KLaZr₂O₆ (C2/m)
functional: HSE06+BSE
refractive index n at 589 nm with electron-hole interaction: 1.915

ScAl₄N₅ (Imm2)
functional: HSE06+BSE
refractive index n at 589 nm with electron-hole interaction: 2.321
observed: Al0.8Sc0.2N (wurtzite, P63mc): refractive index = 2.124 (film, at 1550 nm, in the basal plane, prism coupling)

GaAl4N5 (Imm2)
functional: HSE06+BSE
refractive index n at 589 nm with electron-hole interaction: 2.233

In2Si2O7 (Fd-3m)
functional: HSE06+BSE
refractive index n at 589 nm with electron-hole interaction: 1.982